Formula & Space group & System & Functional & Remark & Result & observed \\
\hline
tetragonal Ru2Co3Si5 & P4/mmm & (110)-oriented surface, d_slab = 8.1 Å & DFT (PBE) & doubtful: it includes the strain energy of another functional's geometry & surface energy γ 1.12 J m⁻² & - \\
trigonal GaAl5P3As3 & P3m1 & neutral P-on-As antisite defect (P_As) (site 2 of 3), 48-atom supercell, elemental reference states & SevenNet-0+D3(BJ) (machine-learned potential) & - & energy of formation -0.26 eV & - \\
Co & Fm-3m & (001) surface, 6.9 Å film & DFT (PBE) & - & E_vac − E_F 4.59 eV & Co (fcc, Fm-3m): work function = 5 eV \\
SrAgAs & P63/mmc & - & DFT-LDA & - & mean atomic volume 23.2 Å³ per atom & volume = 24.55 Å³/atom (diffraction) \\
Si7Ge & P-43m & - & GFN1-xTB (tight binding) & - & ω_max(Γ) of the simulation cell 438.7 cm⁻¹; mixing energy relative to Si and Ge in the Fd-3m structure -53.79 meV/atom & - \\
hexagonal MoVS4 & P-6m2 & neutral vanadium vacancy (Vac_V), 24 atoms per supercell & PBE+D3(BJ) & - & DOS within ~0.4 eV of E_F 0.297 states/eV per atom; net spin magnetic moment per cell 0.000 μ_B; largest local magnetic moment (spin contribution) 0.000 μ_B & - \\
monoclinic Li3Al2GaO6 & C2/m & (010)-oriented surface, d_slab = 4.3 Å & DFT (PBEsol) & - & calculated bandgap 2.43 eV & - \\
InTe & - & freestanding sheet & r2SCAN meta-GGA & - & IP 5.67 eV & - \\
orthorhombic AlBN2 & Pmc2_1 & - & PBE+D3(BJ) & doubtful: it includes the strain energy of another functional's geometry & formation energy per atom -1.15 eV per atom & - \\
trigonal NbSnSe4 & P-3m1 & neutral Sn vacancy (V_Sn), 24 atoms per supercell & r2SCAN meta-GGA & - & DOS within ~0.4 eV of E_F 0.669 states/eV per atom & - \\
tetragonal IrRhAl4 & I4/mmm & substitutional Zn on the Rh site (Zn_Rh), substituted fraction x = 1/4 & DFT (PBE) & - & ΔE_sub 2.64 eV & - \\
monoclinic HfSn3Se8 & P2/m & substitutional S on the Se site (S_Se) (site 3 of 4), substituted fraction x = 1/16 & LAK & - & DOS within ~0.4 eV of E_F 0.037 states/eV per atom & - \\
orthorhombic GeS & Pnma & - & DFT-LDA & - & hole conductivity effective mass (directional harmonic mean) 0.416 m0 & hole mass = 2.44 m_e (orthorhombic layered, along c, 77 K, ARPES) \\
orthorhombic LiLaCdP2 & Pmmm & - & PET-OMAD-S (machine-learned potential) & - & formation energy per atom -0.77 eV per atom & - \\
monoclinic NbSnS4 & P2/m & neutral S vacancy (V_S) (next to 2 Nb and 1 Sn), 24-atom supercell, elemental reference states & PBE+D3(BJ) & - & energy of formation 1.50 eV & - \\
trigonal Si6Sn3Ge2C & P3 & - & DFT (PBEsol) & - & bulk elastic modulus 80 GPa & - \\
rhombohedral Al4HfZrC5 & R3m & neutral Al vacancy (V_Al) (site 4 of 4), 33-atom supercell, elemental reference states & DFT (PBE) & - & energy of formation 5.59 eV & - \\
tetragonal PbTiO3 & - & substitutional H on the O site (H_O) (next to 1 Ti), doped with 16.7% hydrogen & WC & doubtful: the moment doesn't fit the electron count, so bands are partly filled on this k-mesh & net spin magnetic moment per cell 0.568 μ_B; largest local magnetic moment (spin contribution) 0.239 μ_B & - \\
triclinic ordered Sn0.5Si0.5SSe & P1 & - & r2SCAN meta-GGA & - & calculated bandgap 2.07 eV & - \\
trigonal C5Si & P3m1 & substitutional N on the C site (N_C) (site 5 of 5), +0.75% biaxial strain in the (0001) plane (cubic {111}), 1 in 45 substituted & SevenNet-0 (machine-learned potential) & - & ΔE_sub 0.16 eV & - \\
Pb4Se3S & Pm-3m & - & PET-OMAD-S (machine-learned potential) & - & ω_max(Γ) of the simulation cell 82.85 cm⁻¹; ΔH_mix relative to PbS (Fm-3m) and PbSe (Fm-3m) 8.087 meV/atom & - \\
trigonal ordered Ga0.5Al0.5P & P3m1 & (11-20)-oriented surface, d_slab = 7.8 Å & DFT-LDA & - & IP 5.85 eV & - \\
monoclinic ordered Zr0.5Ti0.5O2 & P2/c & (001)-oriented surface, d_slab = 5.1 Å & rigid-ion Morse (force field) & - & surface energy γ 1.44 J m⁻² & - \\
monoclinic ordered TiGe0.5Si1.5 & P2/c & - & DFT (PBEsol) & - & min. internuclear distance 2.538 Å & - \\
orthorhombic Au3Bi & Pmmn & (100)-oriented surface, d_slab = 11.6 Å & DFT (PBE) & doubtful & DOS within ~0.2 eV of E_F 0.371 states/eV per atom & - \\
monoclinic Ge2SiC3 & Cm & neutral interstitial H (H_i), 36-atom supercell, elemental reference states & PET-OMat-S (machine-learned potential) & - & energy of formation 1.63 eV & - \\
monoclinic ordered W0.5Mo0.5Si2 & C2/m & neutral Si vacancy (V_Si) (next to 3 Mo, 5 Si and 2 W), 36 atoms per supercell & WC & - & DOS within ~0.4 eV of E_F 0.299 states/eV per atom & - \\
half-Heusler YPtSb & - & neutral Pt vacancy (V_Pt), 24-atom supercell, elemental reference states & r2SCAN+SOC & - & energy of formation 1.56 eV & - \\
TaNb2N3 & Cm & (010) surface, 8.8 Å film & DFT (PBEsol) & - & DOS within ~0.2 eV of E_F 0.524 states/eV per atom & - \\
trigonal BiSb5Te5Se & P3m1 & - & PBE+D3(BJ) & - & formation energy per atom -0.13 eV per atom & - \\
zinc-blende GaAs & - & - & revPBE & - & Hill-averaged shear modulus G_H 36.85 GPa; VRH Young's modulus 89.45 GPa; c11 87.74 GPa; c12 34.28 GPa; c44 45.68 GPa; ν_VRH 0.214 & shear modulus = 48.8 GPa (zincblende, isotropic polycrystal average), Young's modulus = 116 GPa, C11 = 120 GPa, C12 = 53.72 GPa (β-ZnS type, single crystal, 298 K), C44 = 59.4 GPa (zincblende, single crystal, pure), Poisson's ratio = 0.29 (sphalerite) \\
trigonal ordered RuNiSi0.5Ge0.5 & P3m1 & (11-20)-oriented surface, d_slab = 8.2 Å & DFT (PBE) & - & surface energy γ 1.55 J m⁻² & - \\